Calculated properties

B1 AlN, -3.6% biaxial strain parallel to (001); MEAM (force field); volume: 8.2 Å³/atom [experiment: unstrained AlN (P63mc): volume 10.43 Å³/atom (diffraction)]
Ti3WAl2 in P4/mmm; vdW-DF3-opt2; formation energy: -0.31 eV/atom
orthorhombic Cs₂CaS₂ (cesium calcium sulfide) in No. 72, in the Cs₂CaSe₂ lattice; r²SCAN; mean distance to the nearest neighbour: 3.118 Å; mean distance from the S site to its 2 nearest neighbours: 2.758 Å
trigonal Ga₂BP₃ in No. 156, -2.4% uniaxial strain parallel to [0001]; evGW0@r2SCAN; computed smallest direct gap: 1.764 eV
BaNi3 in R-3m; r²SCAN; lowest optical phonon at the zone centre (negative if imaginary): 45.48 cm⁻¹
trigonal SrCu₂F₆ (strontium copper fluoride) in No. 162; r²SCAN; magnetic moment: 0.22 μB/atom
tetragonal intermetallic HfPd₃Zn₂ in No. 123; HSE06; density of states within about 0.2 eV of the Fermi level: 0.306 states/eV per atom
tetragonal intermetallic Mn₄Pd₃Ni in No. 123; MACE-MPA-0 (machine-learned potential); bulk modulus: 152 GPa
ScAlN2 in P2/m; r²SCAN; shear modulus (Hill average): 168.1 GPa; Young's modulus (Hill average): 405.9 GPa; Poisson's ratio (Hill average): 0.207; longitudinal speed of sound in a polycrystal: 10.43 km/s; transverse speed of sound in a polycrystal: 6.340 km/s
Ba6S5Te in C2/m, +2.25% shear strain between [001] and [010]; RS-DDH+SOC; computed band gap: 3.17 eV
monoclinic Rb₄TeSeS₄ in No. 8; SCAN+rVV10; computed smallest direct gap: 1.336 eV
rhombohedral Mo₂AlC (molybdenum aluminum carbide) in No. 166; r²SCAN; volume: 13.4 Å³/atom
ZnCdGe2P3As in P1, on the lattice of ZnCdSi2P3As; HISS; computed smallest direct gap: 2.112 eV
monoclinic Ag₂In₂GeO₆ in No. 12; SCAN; volume: 14.6 Å³/atom
monoclinic NiSc₂S₄ (nickel scandium sulfide) in No. 12; PBEsol+U+SOC (remark: not the ground state); largest spin moment on one atom: 1.554 μB; largest orbital moment on one atom, in size: 0.167 μB
CdZn5S3Te3 in P3m1; PET-OMAD-S (machine-learned potential); shear modulus (Hill average): 22.30 GPa; Young's modulus (Hill average): 58.95 GPa; elastic constant C11: 83.74 GPa; elastic constant C12: 40.58 GPa; elastic constant C13: 33.84 GPa; elastic constant C33: 115.0 GPa
Na2CdSTe in P3m1, +1.12% shear strain between [1-100] and [0001]; PBEsol; lowest optical phonon at the zone centre (negative if imaginary): 75.23 cm⁻¹
tetragonal GaAl₄P₅ (gallium aluminum phosphide) in No. 82; PET-MAD-S 1.6 (machine-learned potential); bulk modulus: 80 GPa
tetragonal LaRu₂SiAs in No. 107; PET-OMAD-S (machine-learned potential); elastic constant C44: 75.19 GPa; Poisson's ratio (Hill average): 0.266; longitudinal speed of sound in a polycrystal: 5.215 km/s; transverse speed of sound in a polycrystal: 2.943 km/s; elastic Debye temperature: 373.5 K
cubic Ta in No. 229, -1.5% (111) biaxial strain, out-of-plane dimension fixed; EAM (force field); energy relative to the unstrained cell: 11.61 meV/atom; mean in-plane stress, positive in tension: -7.092 GPa
Sc2N in P63mc; PET-OMat-S (machine-learned potential); volume: 16.2 Å³/atom
triclinic PbCuAgGeS₃Se in No. 1; HSE06; volume: 23.4 Å³/atom
CuAu-ordered CuAlSe₂; rMS-RPBEl; computed smallest direct gap: 0.967 eV [experiment: CuAlSe2 (chalcopyrite, I-42d): band gap 2.7 eV (298 K)]
monoclinic CaPb₂SnTe₄ (calcium lead tin telluride) in No. 10; PBEsol (remark: doubtful); electron effective mass: 0.12 m_e
monoclinic intermetallic NbFeIrNi in No. 10; SevenNet-l3i5 (machine-learned potential); volume: 13.6 Å³/atom
trigonal In₅AlSb₆ (indium aluminum antimonide) in No. 156; r²SCAN; formation energy: -0.23 eV/atom
tetragonal intermetallic Ti₅Ru in No. 123; r²SCAN; density of states within about 0.2 eV of the Fermi level: 1.264 states/eV per atom; Drude plasma energy (mean over directions): 4.513 eV; Drude plasma energy (in the basal plane): 5.063 eV; Drude plasma energy (along c): 3.136 eV; resistivity times mean free path, ρλ (mean over directions): 8.200 10⁻¹⁶ Ω m²; resistivity times mean free path, ρλ (in the basal plane): 6.475 10⁻¹⁶ Ω m²
tetragonal intermetallic BaAuSn₃ in No. 107; HSE06; density of states within about 0.4 eV of the Fermi level: 0.238 states/eV per atom
CaPdF6 in Fm-3m; PBEsol (remark: without LO-TO splitting); highest zone-center phonon: 624 cm-1
high-temperature tetragonal NbPO₅; r²SCAN; static dielectric constant: 11.1
monoclinic Sr₂Lu₂Cu₂Se₃S₃ in No. 8; HSE03+SOC; computed band gap: 1.82 eV
tetragonal intermetallic Ti₄TaMo₃Al₂ in No. 99; HISS; computed band gap: 0.00 eV